monoclinic ordered Mg0.5Cd0.25Zn0.25O (Pm, monoclinic) (+3.38% shear strain between [001] and [010]) was studied in mBJ (remark: doubtful), where its hole mass (harmonic mean over directions) equals 1.433 m_e.

Within LDA, LaB6 (Pm-3m) is found to have a density of states within about 0.2 eV of the Fermi level of 0.135 states/eV per atom.

Within GGA-PBEsol, orthorhombic Pb2SnSe2Te (Imm2, orthorhombic) (remark: doubtful: the gap is so narrow that the bands may be crossed or inverted) is found to have a calculated smallest direct gap of 0.032 eV.

orthorhombic SbB5P6 (Amm2, orthorhombic) was studied in TPSS (remark: doubtful: it includes the strain energy of another functional's geometry), where its formation energy equals 0.41 eV/atom.

Within r²SCAN, cubic BTO (Pm-3m, cubic) (+2.4% biaxial strain in the (001) plane, other dimensions held) is found to have an energy relative to the unstrained cell of 17.19 meV/atom and a mean in-plane stress, positive in tension of 8.900 GPa.

Within PET-OMat-S (machine-learned potential), rhombohedral Ni3Fe (R-3m, rhombohedral) (-1.2% uniaxial strain along [0001]) is found to have an energy relative to the unstrained cell of 1.625 meV/atom and a uniaxial stress, positive in tension of -4.007 GPa.

Within SevenNet-0 (machine-learned potential), tetragonal TiNbO4 (I-4m2, tetragonal) is found to have a volume of 12.7 Å³/atom.

A sheet of GeSSe was studied in GGA-PBEsol (remark: doubtful: the k-mesh, or the interpolation on it, may be too coarse), where its mean distance to the nearest neighbour equals 2.463 Å and its height between the outermost atoms equals 2.904 Å.

tetragonal Ni3TlO4 (I4/m, tetragonal) was studied in PBE+U, where its net magnetic moment equals 0.00 μB/atom.

trigonal ordered Hg0.5Cd0.5S0.75Se0.25 (P3m1, trigonal) (-1.5% biaxial strain in the (11-20) plane, other dimensions held) was studied in Stillinger-Weber (force field), where its energy relative to the unstrained cell equals 5.268 meV/atom and its mean in-plane stress, positive in tension equals -2.261 GPa.

When MnGeO3 (Pbca) at ambient pressure is measured, the volume is 12.20 Å³/atom (diffraction). Within GGA-PBEsol, ilmenite-type MnGeO3 (R-3) (at 5 GPa) is found to have a volume of 10.1 Å³/atom.

orthorhombic ordered SnS0.75Se0.25 (Cmmm, orthorhombic) (+0.75% biaxial strain in the (001) plane) was studied in LDA, where its energy relative to the unstrained cell equals 0.984 meV/atom and its mean in-plane stress, positive in tension equals 0.876 GPa.

Within PBE+U, BaCoGaF7 (C2) is found to have a largest spin moment on one atom of 2.790 μB.

Within PET-OMat-S (machine-learned potential), orthorhombic Hf3Nb5N8 (Pmm2, orthorhombic) is found to have a bulk modulus of 295 GPa.

α-zinc chloride was studied in GGA-PBE, where its calculated smallest direct gap equals 4.096 eV.

Experiment gives unstrained TbAs (Fm-3m) an ordered moment of 7.7 μB (powder, for Tb, neutron diffraction). Within r²SCAN, TbAs (Fm-3m) (+1% uniaxial strain along [110]) is found to have a density of states within about 0.2 eV of the Fermi level of 0.058 states/eV per atom, a spin polarisation near the Fermi level of 66.75 %, a largest spin moment on one atom of 5.828 μB, an energy relative to the unstrained cell of 0.354 meV/atom and a uniaxial stress, positive in tension of 0.779 GPa.

hexagonal Zr4AlN3 (P6_3/mmc, hexagonal) was studied in GGA-PBE, where its density equals 6.302 g/cm³, its mean distance to the nearest neighbour equals 2.367 Å, its lattice constant a equals 3.246 Å, its lattice constant c equals 25.06 Å and its mean distance from the Zr site to its first shell of neighbours equals 2.288 Å.

Within PET-OMat-S (machine-learned potential), monoclinic Mn2Fe5CoB4 (Pm, monoclinic) is found to have a formation energy of -0.31 eV/atom.

Within GGA-PBEsol, monoclinic GaAlO3 (C2/m) (-1% biaxial strain in the (001) plane) is found to have a lattice constant a of 11.99 Å, a lattice constant b of 2.970 Å, a lattice constant c of 5.752 Å, a density of 4.826 g/cm³, a mean distance to the nearest neighbour of 1.805 Å and a shortest distance from O to its first shell of neighbours of 1.763 Å.

Within PW91, WFeZn2 (P4/mmm) is found to have a net magnetic moment of 0.65 μB/atom.

orthorhombic Ru2CTe (Pmn2_1, orthorhombic) (-0.8% biaxial strain in the (001) plane) was studied in PET-OMAD-S (machine-learned potential), where its volume equals 15.1 Å³/atom.

B2 GdCd was studied in PET-OMat-S (machine-learned potential), where its volume equals 27.2 Å³/atom.

Within GGA-PBEsol, Li2ClI (R-3m) is found to have a formation energy of -1.60 eV/atom.

hexagonal CsSr2AsCl2 (P-6m2, hexagonal) (+1.5% shear strain between [0001] and [1-100]) was studied in GGA-PBEsol, where its lowest optical phonon at the zone centre (negative if imaginary) equals 33.47 cm⁻¹.

A freestanding sheet of BiSbSeTe2 was studied in GGA-PBE (remark: doubtful), where its ionization energy equals 5.26 eV.

Within r²SCAN, cubic Ta4GeC3 (P-43m, cubic) (+1.5% uniaxial strain along [001]) is found to have a lowest optical phonon at the zone centre (negative if imaginary) of 97.48 cm⁻¹.

K2CuAs (Cmcm) (at 1.5 GPa) was studied in PBEsol0, where its calculated band gap equals 2.56 eV.

Within GGA-PBE, monoclinic In2ScAlO6 (Cm, monoclinic) (-3% uniaxial strain along [100], other dimensions held) (remark: doubtful) is found to have a hole mass (harmonic mean over directions) of 2.992 m_e.

tetragonal RbCdSb (P4/nmm, tetragonal) (+1.2% biaxial strain in the (001) plane) was studied in GGA-PBEsol, where its energy relative to the unstrained cell equals 1.153 meV/atom and its mean in-plane stress, positive in tension equals 0.550 GPa.

Within r²SCAN, monoclinic Hf4CN3 (C2/m, monoclinic) (C2/m order with 42% unlike pairs) is found to have a density of states within about 0.4 eV of the Fermi level of 0.243 states/eV per atom and an energy relative to the C2/m order with 46% unlike pairs of 6.504 meV/atom.

Within PBE+D4, rhombohedral ordered Cd0.125Zn0.875Te (R3m, rhombohedral) is found to have a mean electron effective mass of 0.08 m_e.

In the lab, BaZrO3 (Pm-3m) shows a Poisson's ratio of 0.31 and a Debye temperature of 544 K (from elastic constants, ultrasonic pulse echo). cubic BaZrO3 (Pm-3m) (started as R3m) was studied in GGA-PBE, where its energy relative to the Pm-3m structure equals 0.13 meV/atom, its Poisson's ratio (Hill average) equals 0.245, its longitudinal speed of sound in a polycrystal equals 6.708 km/s, its transverse speed of sound in a polycrystal equals 3.899 km/s and its elastic Debye temperature equals 519.2 K.